NiCuZnAl [P4mm] by PBEsol -> ΔHf -0.33 eV/atom
MgSc2GeO6 [R3] by GAM -> mean high-frequency relative permittivity 4.177, mean long-wavelength refractive index 2.044
VSnInBr6 [#149] by r2SCAN -> maximum atom-resolved spin moment 2.301 μ_B
Sc3AlSe4Te2 [C2] by PBEsol (remark: doubtful) -> effective mass of electrons 0.45 m_0
TaW3S2Se6 [P-6m2], neutral S-on-Se antisite (site 2 of 3), 48-atom cell, from the pure elements by optPBE-vdW (remark: doubtful: it includes the strain energy of another functional's geometry) -> ΔEf -0.65 eV
BiY4Te3 [#139] by PBEsol -> bulk modulus 67 GPa
Co2Sc2Si [#71], (100) slab, thickness t = 3.8 Å by HSE06 (remark: doubtful: it includes the strain energy of another functional's geometry) -> surface energy per unit area 1.77 J m⁻²
L12 Cu3Au [#221], In-for-Cu substitution (In_Cu), 1 in every 24 substituted by LDA -> DOS near EF (about ±0.4 eV) 0.279 states/eV per atom
Pt5Ti [#65], (100) slab, thickness t = 3.9 Å by AM05 -> WF 5.16 eV
PdBi2 [#225] by r2SCAN -> V/N 26.3 Å³/atom; vs experiment: PdBi2 (I4/mmm): volume 24.46 Å³/atom (diffraction)
Cu4BaO4 [#125] by HSE06 -> maximum atom-resolved spin moment 0.463 μ_B
dititanium carbide (Ti2C) [#62] by PBEsol -> DOS near EF (about ±0.4 eV) 0.697 states/eV per atom
Nb2Ta3Hf2C7 [#166] by PBEsol -> DOS near EF (about ±0.4 eV) 0.292 states/eV per atom, G_Hill 219.5 GPa, polycrystalline Young's modulus (Hill) 532.6 GPa, C11 585.6 GPa, C12 153.5 GPa, C13 188.0 GPa
Zr2AuAl2 [C2/m], Ag substituting for Au, 1 in 6 by SevenNet-0 (machine-learned potential) -> energy of substitution 1.00 eV
ZrAg2K2Te4 [#21], vanadium-for-Zr substitution, 1 in every 4 substituted by r²SCAN+rVV10 -> total magnetization of the cell 1 μ_B, maximum atom-resolved spin moment 1.334 μ_B
Ni3Pt2Co2 [#139], (101) slab, thickness t = 7.8 Å by PBEsol -> WF 4.85 eV
Ti6Ir7Al16 [Fm-3m] by r²SCAN+SOC -> ΔHf -0.84 eV/atom
TiLaPO [#129], As-for-P substitution (As_P), 1 in every 8 substituted by PBEsol -> DOS near EF (about ±0.4 eV) 0.512 states/eV per atom
Ca4Ag3Bi8 [P-4m2], neutral Bi vacancy (site 2 of 4), 30-atom cell, from the pure elements by PBEsol -> ΔEf 0.60 eV
Al2Ga2ZnMgO8 [#44], neutral antisite Ga on the Al sublattice (Ga_Al), supercell size: 28 atoms, reference: pure elements by MACE-MPA-0 (machine-learned potential) -> ΔEf 2.94 eV
Cd4Hg2SeSTe4 [C222] by PET-OMat-S (machine-learned potential) -> V/N 33.6 Å³/atom
K2TeI4 [I4/mmm], neutral I vacancy, 28-atom cell by LDA (remark: doubtful) -> computed width of the largest electronic gap close to EF 0.403 eV
Co4Ir3 [#166], (11-20) slab, thickness t = 3.9 Å by r2SCAN -> net magnetization 1.17 μB/atom
AuZr [#129], (110) slab, thickness t = 12.4 Å by r²SCAN+SOC -> DOS near EF (about ±0.2 eV) 0.661 states/eV per atom
Al3Zn9Mo2 [#164], neutral antisite Zn on the Mo sublattice (Zn_Mo), supercell size: 42 atoms, reference: pure elements by PBEsol -> ΔEf 2.29 eV
SnPbSTe [#1], Se-for-Te substitution (Se_Te) (next to 2 Pb and 4 Sn), 1 in every 8 substituted by PBEsol -> energy of substitution -0.33 eV
FeAsSb [#10] by PBEsol+DMFT -> largest local d moment surviving at long times in the paramagnet 0.678 μ_B, maximum short-time (τ = 0) d-shell moment 1.769 μ_B, quasiparticle mass enhancement factor m*/mb 1.806
SnHf4Se10 [#12], neutral vacant Se site (Va_Se) (site 2 of 5), supercell size: 30 atoms, reference: pure elements by PET-OMat-S+D3(BJ) (machine-learned potential) -> ΔEf 2.41 eV
Cu2Pd7 [#162], neutral vacant Pd site (Va_Pd) (next to 6 Cu and 6 Pd), palladium-rich, 27 atoms/cell by BEEF-vdW (remark: doubtful: it includes the strain energy of another functional's geometry) -> ΔEf 0.96 eV
TlAcSe2 [#166], (11-20) slab, thickness t = 11.3 Å by PET-MAD-S 1.6 (machine-learned potential) -> surface energy per unit area 0.66 J m⁻²
SrCrO4 [I41/a] by PBEsol -> hole eff. mass (directional harmonic avg.) 2.870 m_0, G_Hill 31.24 GPa, polycrystalline Young's modulus (Hill) 82.39 GPa, C11 119.8 GPa, C12 57.82 GPa
Cd3Zn2SSe4 [R3m], (11-20) surface, 6.2 Å film by HSE06 -> average distance from each atom to its closest neighbor 2.479 Å, slab thickness d between the centres of the outermost atoms 4.728 Å, minimum atomic pair distance r_min 2.393 Å